First-principles data

DFT-PBEsol gives Ag<sub>3</sub>Sn in Pm-3m, No. 221 (remark: without LO-TO splitting) a highest zone-center phonon of 150 cm-1.
DFT-PBEsol gives AgAl<sub>5</sub> in P2/m, No. 10 (remark: without LO-TO splitting) a highest zone-center phonon of 332 cm-1.
DFT-PBEsol predicts that L21 HfPd<sub>2</sub>Al (remark: without LO-TO splitting) has a highest zone-center phonon of 242 cm-1.
PET-OMat-S (machine-learned potential) predicts that TiSiC<sub>2</sub> in R3m, No. 160 (remark: without LO-TO splitting) has a highest zone-center phonon of 734 cm-1.
DFT-PBE gives rock-salt BaS in Fm-3m (remark: without LO-TO splitting) a highest zone-center phonon of 137 cm-1. In experiments on it, the highest zone-centre phonon is 150 cm⁻¹ (infrared reflection TO mode).
DFT-PBEsol gives Ca<sub>2</sub>N in R-3m, No. 166 (remark: without LO-TO splitting) a highest zone-center phonon of 408 cm-1.
DFT-PBEsol gives Ni<sub>3</sub>Pb in Pm-3m, No. 221 (remark: without LO-TO splitting) a highest zone-center phonon of 232 cm-1.
DFT-PBEsol gives NaInF<sub>2</sub> in R-3m, No. 166 (remark: without LO-TO splitting) a highest zone-center phonon of 428 cm-1.
DFT (LDA) predicts that CsCl-type RhAl (remark: without LO-TO splitting) has a highest zone-center phonon of 294 cm-1.
PET-OMat-S (machine-learned potential) predicts that Ni<sub>3</sub>Hf<sub>2</sub>S<sub>2</sub> in R-3m, No. 166 (remark: without LO-TO splitting) has a highest zone-center phonon of 338 cm-1.
PET-MAD-S 1.6 (machine-learned potential) gives Ba<sub>2</sub>CuO<sub>2</sub>Cl in R-3m, No. 166 (uniaxially strained by +1.5% along [0001], zero transverse strain) (remark: without LO-TO splitting) a highest zone-center phonon of 644 cm-1.
DFT-r2SCAN gives HfTaN<sub>2</sub> in P-6m2, No. 187 (remark: without LO-TO splitting) a highest zone-center phonon of 655 cm-1.